{"compound": "SrTiO3 (strontium titanate)", "space_group": "R-3", "system": "(11-20) surface, 10.7 Å film", "method": "r2SCAN meta-GGA", "EA [eV]": 2.10, "expt.": "SrTiO3 (Pm-3m): electron affinity = 3.9 eV"}
{"compound": "FeTa2O6 (iron(II) tantalate)", "space_group": "C2/m", "method": "r2SCAN meta-GGA", "volume [Å³ per atom]": 12.3, "expt.": "FeTa2O6 (P42/mnm): volume = 11.52 Å³/atom (diffraction)"}